{"formula": "cuprite Cu₂O", "case": "under biaxial strain of -1.5% in the (001) plane, other dimensions fixed", "observed": "unstrained Cu2O (Pn-3m): hole mass 0.56 m_e", "xc": "WC", "harmonic average of the effective mass of holes over crystal directions [m₀]": 0.332, "E(ε) − E(0) [meV per atom]": 6.734, "average in-plane normal stress (+ tensile, − compressive) [GPa]": -4.308}
{"formula": "w-BN", "sg": "P63mc", "observed": "BN (phase not stated): Young's modulus 83 GPa (ceramic, hot-pressed, 5% porosity); BN (zincblende, F-43m): shear modulus 399 GPa (single crystal, Brillouin scattering)", "xc": "GGA-PBEsol", "harmonic average of the effective mass of holes over crystal directions [m₀]": 0.692, "Voigt–Reuss–Hill shear modulus [GPa]": 388.9, "aggregate Young's modulus Y (VRH) [GPa]": 873.0, "C11 [GPa]": 948.8, "C12 [GPa]": 139.3}
{"formula": "c-BP", "case": "pressure: 6 GPa", "xc": "GGA-PBE", "harmonic average of the effective mass of holes over crystal directions [m₀]": 0.282}
{"formula": "defect chalcopyrite Ga₂Te₄Zn", "sg": "I-4", "xc": "GGA-PBE", "harmonic average of the effective mass of holes over crystal directions [m₀]": 0.209}
{"formula": "NaI", "sg": "Fm-3m", "case": "at 1.5 GPa", "xc": "LDA", "harmonic average of the effective mass of holes over crystal directions [m₀]": 0.658}
{"formula": "Rb3TaO8", "sg": "I-42m", "xc": "GGA-PBEsol", "remark": "doubtful", "harmonic average of the effective mass of holes over crystal directions [m₀]": 4.033}
{"formula": "MgGeN2", "sg": "P3m1", "case": "-1.5% biaxial strain in the (0001) plane", "xc": "r²SCAN", "remark": "doubtful", "harmonic average of the effective mass of holes over crystal directions [m₀]": 0.699}
{"formula": "tetragonal BeS₂Zn", "sg": "P-4m2", "case": "-3.6% axial strain along [001] at fixed cross-section", "xc": "LDA (VWN)", "harmonic average of the effective mass of holes over crystal directions [m₀]": 0.422}
{"formula": "O3-NaScO2", "sg": "R-3m", "case": "+1% biaxial strain in the (0001) plane", "xc": "GGA-PBEsol", "harmonic average of the effective mass of holes over crystal directions [m₀]": 0.969, "E(ε) − E(0) [meV per atom]": 2.165, "average in-plane normal stress (+ tensile, − compressive) [GPa]": 3.181}
{"formula": "rocksalt CaS", "sg": "Fm-3m", "case": "pressure: 2 GPa", "xc": "r²SCAN", "harmonic average of the effective mass of holes over crystal directions [m₀]": 0.499}
{"formula": "cubic BaO₃Sn", "sg": "Pm-3m", "case": "pressure: 10 GPa", "xc": "r2SCAN+D3(BJ)", "remark": "doubtful", "harmonic average of the effective mass of holes over crystal directions [m₀]": 0.981}
{"formula": "HT-CoLiO₂", "observed": "shear modulus 80 GPa (pulse-echo ultrasound), Young's modulus 198 GPa (pulse-echo ultrasound)", "xc": "GGA-PBEsol", "harmonic average of the effective mass of holes over crystal directions [m₀]": 3.769, "Voigt–Reuss–Hill shear modulus [GPa]": 92.12, "aggregate Young's modulus Y (VRH) [GPa]": 232.0, "C11 [GPa]": 370.1, "C12 [GPa]": 113.9, "C13 [GPa]": 76.25}
{"formula": "trigonal AlBNP", "sg": "P3m1", "case": "under uniaxial strain of +1% in the [11-20] direction", "xc": "LDA", "harmonic average of the effective mass of holes over crystal directions [m₀]": 0.404, "E(ε) − E(0) [meV per atom]": 1.220, "uniaxial stress (+ tensile, − compressive) [GPa]": 3.433}
{"formula": "2H-S₂Sn", "sg": "P-3m1", "xc": "PBE+D3", "harmonic average of the effective mass of holes over crystal directions [m₀]": 1.342}
{"formula": "NaCl-type ILi", "case": "-1.5% biaxial strain parallel to (001)", "xc": "GGA-PBE", "harmonic average of the effective mass of holes over crystal directions [m₀]": 0.639}
{"formula": "cristobalite-type BO₄P", "case": "under biaxial strain of +1.5% in the (001) plane, other dimensions fixed", "xc": "LDA", "remark": "doubtful", "harmonic average of the effective mass of holes over crystal directions [m₀]": 3.525}
{"formula": "tetragonal AlInP₂", "sg": "P-4m2", "case": "+1.6% biaxial strain parallel to (100)", "xc": "GLLB-SC", "harmonic average of the effective mass of holes over crystal directions [m₀]": 0.300}
{"formula": "tetragonal Al₂GaN₃", "sg": "I4/mmm", "case": "+3% axial strain along [100] at fixed cross-section", "xc": "rev-vdW-DF2", "remark": "doubtful", "harmonic average of the effective mass of holes over crystal directions [m₀]": 0.563}
{"formula": "rhombohedral AlInN₂", "sg": "R-3m", "xc": "r²SCAN", "remark": "doubtful", "harmonic average of the effective mass of holes over crystal directions [m₀]": 0.703}
{"formula": "orthorhombic BrIn", "sg": "Cmcm", "case": "keeping the InI lattice", "xc": "MS2", "harmonic average of the effective mass of holes over crystal directions [m₀]": 0.374}
{"formula": "Cd2TeS", "sg": "Cm", "xc": "GGA-PBE", "harmonic average of the effective mass of holes over crystal directions [m₀]": 0.188, "E_mix (ref. CdS and CdTe, both P63mc) [meV per atom]": 39.56}
{"formula": "rocksalt CaSe", "sg": "Fm-3m", "case": "under uniaxial strain of +0.75% in the [001] direction", "xc": "GGA-PBE", "harmonic average of the effective mass of holes over crystal directions [m₀]": 0.404, "E(ε) − E(0) [meV per atom]": 0.459, "uniaxial stress (+ tensile, − compressive) [GPa]": 0.706}
{"formula": "B3 OZn", "case": "under biaxial strain of +2% in the (001) plane, other dimensions fixed", "observed": "unstrained OZn (wurtzite, P63mc): hole mass 0.59 m_e (single value)", "xc": "WC", "harmonic average of the effective mass of holes over crystal directions [m₀]": 0.296, "E(ε) − E(0) [meV per atom]": 8.490, "average in-plane normal stress (+ tensile, − compressive) [GPa]": 5.618}
{"formula": "trigonal InN₃Sc₂", "sg": "P-3m1", "xc": "SCAN", "harmonic average of the effective mass of holes over crystal directions [m₀]": 0.414}
{"formula": "calcite-type CMgO₃", "observed": "shear modulus 67.93 GPa (calcite type, 298 K, Hill average of single-crystal stiffnesses, ultrasonic pulse), Young's modulus 169.7 GPa (magnesite), C11 259 GPa (magnesite), C12 75.6 GPa (ultrasonic)", "xc": "GGA-PBEsol", "harmonic average of the effective mass of holes over crystal directions [m₀]": 3.156, "Voigt–Reuss–Hill shear modulus [GPa]": 67.32, "aggregate Young's modulus Y (VRH) [GPa]": 168.7, "C11 [GPa]": 257.6, "C12 [GPa]": 76.60}
{"formula": "trigonal Se₂Si", "sg": "P3₂21", "xc": "LDA", "harmonic average of the effective mass of holes over crystal directions [m₀]": 0.716}
{"formula": "zinc-blende GaP", "sg": "F-43m", "case": "-1.6% biaxial strain in the (001) plane", "observed": "unstrained GaP (F-43m): hole mass 0.6 m_e (weighted average), shear modulus 55.3 GPa (isotropic average of measured elastic constants), Young's modulus 140 GPa", "xc": "GGA-PBEsol", "harmonic average of the effective mass of holes over crystal directions [m₀]": 0.211, "Voigt–Reuss–Hill shear modulus [GPa]": 53.50, "aggregate Young's modulus Y (VRH) [GPa]": 134.5, "E(ε) − E(0) [meV per atom]": 4.955, "average in-plane normal stress (+ tensile, − compressive) [GPa]": -2.415}
{"formula": "Li2CuSb", "sg": "F-43m", "case": "-1% uniaxial strain along [111]", "xc": "GGA-PBEsol", "harmonic average of the effective mass of holes over crystal directions [m₀]": 0.147, "E(ε) − E(0) [meV per atom]": 0.790, "uniaxial stress (+ tensile, − compressive) [GPa]": -1.488}
{"formula": "trigonal GaInN₃Sc", "sg": "P3m1", "xc": "GGA-PBEsol", "harmonic average of the effective mass of holes over crystal directions [m₀]": 0.667, "Voigt–Reuss–Hill shear modulus [GPa]": 106.3, "aggregate Young's modulus Y (VRH) [GPa]": 271.7, "C11 [GPa]": 377.6, "C12 [GPa]": 139.5}
{"formula": "rocksalt SSr", "sg": "Fm-3m", "case": "under uniaxial strain of +1.2% in the [111] direction", "xc": "optB88-vdW", "harmonic average of the effective mass of holes over crystal directions [m₀]": 0.543, "E(ε) − E(0) [meV per atom]": 0.875, "uniaxial stress (+ tensile, − compressive) [GPa]": 0.853}
{"formula": "trigonal Al₃As₂P", "sg": "P3m1", "xc": "GGA-PBEsol", "harmonic average of the effective mass of holes over crystal directions [m₀]": 0.268, "Voigt–Reuss–Hill shear modulus [GPa]": 41.46, "aggregate Young's modulus Y (VRH) [GPa]": 105.4, "C11 [GPa]": 140.3, "C12 [GPa]": 49.51}
{"formula": "rutile SnO2", "sg": "P42/mnm", "case": "-1.6% biaxial strain in the (001) plane", "xc": "PBE+rVV10L", "harmonic average of the effective mass of holes over crystal directions [m₀]": 1.379}